Simulation summary

RbNa5 [P-3m1]
functional: MACE-MPA-0 (machine-learned potential)
formation energy: 0.03 eV/atom

Hf2NbN3 [P-3m1]
functional: PBEsol
formation energy: -1.65 eV/atom

TiVSiGe [Cmm2]
functional: rev-vdW-DF2
remark: doubtful: it includes the strain energy of another functional's geometry
formation energy: -0.34 eV/atom

IrCu [P4/mmm]
functional: PBEsol
formation energy: 0.29 eV/atom

AlGa2N2P [I-4m2]
functional: PBE
remark: doubtful: it includes the strain energy of another functional's geometry
formation energy: -0.49 eV/atom

lanthanum aluminum germanide [P4/nmm]
functional: PW91
formation energy: -0.51 eV/atom

KO3Br [R3m]
functional: PBE
formation energy: -0.55 eV/atom
expt.: formation enthalpy -360.2 kJ/mol (298.15 K, National Bureau of Standards evaluation of thermochemical measurements)

8H-carborundum [P6_3mc], starting from P63mc structure 2
functional: PET-OMAD-S (machine-learned potential)
formation energy: -0.27 eV/atom
expt.: SiC (phase not stated): formation enthalpy -65.3 kJ/mol (298 K, marked uncertain)

TaVC2 [P-6m2]
functional: r²SCAN
formation energy: -0.51 eV/atom

YScN2 [P3m1]
functional: PBEsol
formation energy: -1.79 eV/atom

RuPdSi2 [P4/mmm]
functional: PBEsol
formation energy: -0.48 eV/atom

RbLaS2 [R-3m]
functional: PET-OMAD-S (machine-learned potential)
formation energy: -1.79 eV/atom